Simulation summary

MACE-MPA-0 (machine-learned potential) gives Fe3TeO6 (space group R3) a lowest optical phonon at the zone centre (negative if imaginary) of 119.6 cm⁻¹. MEAM (force field) predicts that zinc-blende SiC (-0.5% uniaxial strain along [001]) has a lowest optical phonon at the zone centre (negative if imaginary) of 1141 cm⁻¹. GGA-PBE gives K₃SI (space group R3) a lowest optical phonon at the zone centre (negative if imaginary) of 27.42 cm⁻¹, a mean electronic relative permittivity of 2.853 and a long-wavelength refractive index (mean over directions) of 1.689. PBE+D3(BJ) predicts that Hf₂ZrSSe₅ (space group P3m1) (+0.8% biaxial strain in the (0001) plane) has a lowest optical phonon at the zone centre (negative if imaginary) of 20.03 cm⁻¹. SevenNet-0 (machine-learned potential) predicts that TaMnPtAl (space group F-43m) has a lowest optical phonon at the zone centre (negative if imaginary) of 111.3 cm⁻¹. MACE-MPA-0 (machine-learned potential) gives LiICl₂ (space group R3̄m) a lowest optical phonon at the zone centre (negative if imaginary) of -183.2 cm⁻¹. MACE-MPA-0 (machine-learned potential) gives Pt2GeSi (space group P21/c) a lowest optical phonon at the zone centre (negative if imaginary) of 35.29 cm⁻¹. MACE-MPA-0 (machine-learned potential) gives GeVCSn (space group Pmm2) (remark: doubtful: it relaxed to a cell whose proportions differ from the given one's by over 8%) a lowest optical phonon at the zone centre (negative if imaginary) of 36.57 cm⁻¹. GGA-PBEsol predicts that B1 NaBr (+1.5% biaxial strain in the (001) plane) has a lowest optical phonon at the zone centre (negative if imaginary) of 119.3 cm⁻¹. In experiments on unstrained GeO2 (P42/mnm), the electronic permittivity is 4.4 (along c). In experiments on unstrained GeO2 (tetragonal, rutile, P42/mnm), the refractive index is 2.05. GGA-PBE predicts that rutile GeO₂ (-3% biaxial strain in the (001) plane, other dimensions held) has a lowest optical phonon at the zone centre (negative if imaginary) of 129.3 cm⁻¹, a mean electronic relative permittivity of 4.266 and a long-wavelength refractive index (mean over directions) of 2.065. GGA-PBEsol gives wurtzite CdSe (space group P6₃mc) a lowest optical phonon at the zone centre (negative if imaginary) of 32.67 cm⁻¹. LDA predicts that α-SnO (space group P4/nmm) has a lowest optical phonon at the zone centre (negative if imaginary) of 115.6 cm⁻¹. MACE-MPA-0 (machine-learned potential) predicts that RuRhAl₂ (space group P4/mmm) (-1% uniaxial strain along [110]) has a lowest optical phonon at the zone centre (negative if imaginary) of 135.1 cm⁻¹. LDA predicts that HgO (space group P3₂21) (+0.75% biaxial strain in the (0001) plane) has a lowest optical phonon at the zone centre (negative if imaginary) of 37.17 cm⁻¹. PET-MAD-S 1.6 (machine-learned potential) gives C54 TiSi₂ (at 12 GPa) a lowest optical phonon at the zone centre (negative if imaginary) of 207.2 cm⁻¹. optB88-vdW predicts that Li₂PbNAs (space group P4/mmm) has a lowest optical phonon at the zone centre (negative if imaginary) of -52.38 cm⁻¹. GGA-PBE predicts that α-cristobalite SiO2 (space group P41212) (-1.5% uniaxial strain along [001]) has a lowest optical phonon at the zone centre (negative if imaginary) of 55.69 cm⁻¹. WC gives PbCd₂S₃ (space group Cmmm) a lowest optical phonon at the zone centre (negative if imaginary) of -108.0 cm⁻¹. PET-OMAD-S (machine-learned potential) predicts that TaPb₂CGe₂ (space group P3m1) (remark: doubtful: it relaxed to a cell whose proportions differ from the given one's by over 8%) has a lowest optical phonon at the zone centre (negative if imaginary) of -87.66 cm⁻¹. PET-OMat-S (machine-learned potential) gives Hg₂SnS₃ (space group P3̄m1) a lowest optical phonon at the zone centre (negative if imaginary) of -65.88 cm⁻¹. PBEsol+D4 predicts that trigonal Te (-4.5% uniaxial strain along [1-100], other dimensions held) has a lowest optical phonon at the zone centre (negative if imaginary) of 74.80 cm⁻¹. SevenNet-l3i5 (machine-learned potential) gives MnNb2O6 (space group P42/mnm) a lowest optical phonon at the zone centre (negative if imaginary) of -83.92 cm⁻¹. PET-OMAD-S (machine-learned potential) predicts that hcp Cs has a lowest optical phonon at the zone centre (negative if imaginary) of 22.74 cm⁻¹. RPBE predicts that SnC₂O₆ (space group C222) has a lowest optical phonon at the zone centre (negative if imaginary) of -255.8 cm⁻¹. GGA-PBE gives GaSb (-0.75% biaxial strain in the (110) plane) a lowest optical phonon at the zone centre (negative if imaginary) of 211.5 cm⁻¹. r²SCAN predicts that In₄PAs₃ (space group P4̄3m) has a lowest optical phonon at the zone centre (negative if imaginary) of 55.73 cm⁻¹. MACE-MPA-0 (machine-learned potential) predicts that vacancy-ordered double perovskite Cs₂PdI₆ (+2% uniaxial strain along [110]) has a lowest optical phonon at the zone centre (negative if imaginary) of 19.46 cm⁻¹. PET-OMat-S+D3(BJ) (machine-learned potential) predicts that tetragonal PbTiO₃ (-1.6% uniaxial strain along [110]) has a lowest optical phonon at the zone centre (negative if imaginary) of 98.81 cm⁻¹. PET-OMat-S (machine-learned potential) gives In3PSb2 (space group P3m1) a lowest optical phonon at the zone centre (negative if imaginary) of 26.96 cm⁻¹. r²SCAN predicts that MgPb2TeO6 (space group Fm-3m) (-0.75% biaxial strain in the (001) plane) has a lowest optical phonon at the zone centre (negative if imaginary) of -111.0 cm⁻¹. GGA-PBE predicts that ZnTe (-4.5% uniaxial strain along [110]) has a lowest optical phonon at the zone centre (negative if imaginary) of 170.1 cm⁻¹. PBE+D3(BJ) predicts that zinc-blende BP (-3% uniaxial strain along [110], other dimensions held) has a lowest optical phonon at the zone centre (negative if imaginary) of 842.3 cm⁻¹.